Computed values

crystal  space group  case  expt.  theory  remark  calculated band-gap energy [eV]
rock-salt PbTe  Fm-3m  +1.5% uniaxial strain along [111]  unstrained PbTe (Fm-3m): band gap = 0.3 eV (approximate)  GW (G0W0 from PBE)  -  1.05
GaBP2  #115  external pressure of 5 GPa  -  HSE  -  0.89
Mo3ReS8 (molybdenum rhenium sulfide)  #44  under biaxial strain of +2% in the (001) plane  -  r2SCAN+rVV10  -  0.00
BaSrHf2O6 (barium strontium hafnium oxide)  #25  external pressure of 3 GPa  -  HSE06@PBE  -  5.50
Ba2ZrTiO6 (barium zirconium titanium oxide)  #225  -  Ba2ZrTiO6 (alloy, Pm-3m): band gap = 3.3 eV (diffuse reflectance)  r²SCAN  -  2.70
rhombohedral aluminum carbide  #166  under biaxial strain of +1.5% in the (0001) plane  unstrained Al4C3 (R-3m): band gap = 3.0 eV (approximate value)  GGA-PBE  -  1.33
antiperovskite lithium oxychloride  -  under biaxial strain of +2.25% in the (111) plane  -  HSE  -  6.37
ordered Ga0.25Al0.75N  #25  -  Ga0.25Al0.75N (alloy, wurtzite, P63mc): band gap = 5.25 eV (film, 300 K, deep-UV photoluminescence)  HSE  -  4.44
InGaNSb  #156  -  -  HSE  -  0.00
lead fluoride  #19  under +4.5% shear between [100] and [010]  unstrained PbF2 (phase not stated): band gap = 5.8 eV (300 K)  GGA-PBE  -  4.18
Cu2InAlO4 (copper indium aluminum oxide)  #164  under biaxial strain of +0.8% in the (0001) plane  -  HSE03  -  1.81
GeSc2Se2Te2  #119  under biaxial strain of -1.6% in the (001) plane  -  LDA  -  0.00
Mg2CdHgTe4  Cm  -0.75% biaxial strain in the (001) plane  -  HSE06@PBE  -  1.79
ordered Hf0.5Zr0.5O2  #65  +3% axial strain along [001] at fixed cross-section  -  GW (G0W0 from PBEsol)  -  5.13
AsGe2BiSe5  P3m1  -  -  GGA-PBEsol  -  0.00
Ru  Fm-3m  -  Ru (P63/mmc): band gap = 0 eV (a metal, no gap)  PBEsol+SOC  -  0.00
cesium hexafluorotitanate  #164  under uniaxial strain of -2.4% in the [1-100] direction  -  LDA  -  5.07
intermetallic Ta5Nb  #10  under biaxial strain of +1.5% in the (001) plane  -  r²SCAN  -  0.00
ZrGeHf2O8  #143  external pressure of 8 GPa  -  WC  -  4.61
K2NiF4-type Sr2ZrO4  -  -  -  r²SCAN  -  3.75
periclase (magnesium oxide)  -  +3% axial strain along [111] at fixed cross-section  unstrained MgO (Fm-3m): band gap = 7.7 eV (approximate)  GW (G0W0 from LDA)  -  7.06
NaAgCl2 (sodium silver chloride)  #156  -  -  HSE06@PBE  -  3.47
ordered Ge0.9Si0.1  #119  under biaxial strain of -1.2% in the (001) plane  -  HSE  doubtful: the k-mesh, or the interpolation on it, may be too coarse  1.00
SnSiS2F2  Pmn21  -  -  rev-vdW-DF2  -  1.15
TlInN2 (thallium indium nitride)  #8  under +3% shear between [001] and [010]  -  AM05  -  0.00
K2HF  #123  (110) in-plane biaxial strain of +3%, no out-of-plane cell relaxation  -  WC  -  3.83
InCuAl2O4  P-6m2  -  -  r²SCAN  doubtful: so small a gap may close between the k-points  0.05
VWS2Se2  #187  -  -  vdW-DF  -  0.00
CuAu-type In0.5Ga0.5P  -  -  In0.5Ga0.5P (alloy, F-43m): band gap = 1.9 eV (298 K, direct, random alloy (disordered Ga/In))  GGA-PBEsol  -  0.91
TaNbO5 (tantalum niobium oxide)  #11  -  -  PBE0@PBE  -  4.73
barium disulfide  #15  (001) in-plane biaxial strain of +3%, no out-of-plane cell relaxation  BaS2 (C2/c): optical gap = 2.7 eV (give or take 0.1, taken as an indirect gap, at room temperature, from a Tauc plot of transmittance, on a polycrystalline film)  HSE06@PBE  -  2.72
MgHgZn3S5 (magnesium mercury zinc sulfide)  #160  -  -  r²SCAN  -  1.44